Q: What does GGA-PBE give for PtCuAl in Fmmm?
A: The volume is 16.1 Å³ per atom.

Q: What does GGA-PBE give for hexagonal Bi3GaSc2 in No. 187 ((11-20)-plane biaxial strain: -0.75%)?
A: The volume is 28.8 Å³ per atom.

Task: estimate the PBE+D3(BJ) result for monoclinic PtTiS2Se2 in No. 10.
Answer: volume 19.7 Å³ per atom

Q: What does AM05 give for zinc blende InAs ((110)-plane biaxial strain: +2%)?
A: The volume is 29.7 Å³ per atom.
In the lab, unstrained InAs (F-43m) shows a volume of 27.79 Å³/atom (diffraction).

Task: estimate the RPBE result for trigonal Zn2SrSb2 in No. 164 (ε_[11-20] = +1.5%, uniaxial).
Answer: volume 29.6 Å³ per atom
Measurements on unstrained Zn2SrSb2 (P-3m1) find a volume of 27.06 Å³/atom (diffraction).

Task: estimate the RPBE result for trigonal ordered Hf0.25Zr0.75N in No. 164 (P-3m1 ordering, 12% unlike pairs).
Answer: volume 12.3 Å³ per atom

Task: estimate the GGA-PBE result for monoclinic ordered Mg0.5Cd0.5Te in No. 8.
Answer: volume 35.4 Å³ per atom

Task: estimate the MACE-MPA-0+D3(BJ) (machine-learned potential) result for monoclinic Ga2InAsSb2 in No. 8 (ε_[100] = +1.6%, uniaxial).
Answer: volume 28.8 Å³ per atom

Task: estimate the GGA-PBE result for PdIn in P-6m2.
Answer: volume 18.8 Å³ per atom

Q: What does PBE+U give for CsFeW2O8 in P-3c1?
A: The volume is 20.5 Å³ per atom.

Task: estimate the GGA-PBEsol result for orthorhombic ordered Si1.5Ge0.5C in No. 44 (ε_[100] = -1.6%, uniaxial).
Answer: volume 13.0 Å³ per atom

Q: What does AM05 give for cubic Fe in No. 225?
A: The volume is 9.8 Å³ per atom.
Measurements on Fe (Fm-3m) find a volume of 11.58 Å³/atom (diffraction).

Task: estimate the GGA-PBEsol result for cubic BiPtLu in No. 215.
Answer: volume 24.9 Å³ per atom

Q: What does SevenNet-l3i5 (machine-learned potential) give for cubic ordered Mg0.75Zn0.25S in No. 221?
A: The volume is 17.7 Å³ per atom.

Q: What does r²SCAN give for CaC2-type BaO2?
A: The volume is 16.6 Å³ per atom.
Measurements on it find a volume of 16.33 Å³/atom (diffraction).

Task: estimate the PET-OMat-S (machine-learned potential) result for monoclinic In2Sc5N7 in No. 12 ((001)-plane biaxial strain: -2.25%).
Answer: volume 11.6 Å³ per atom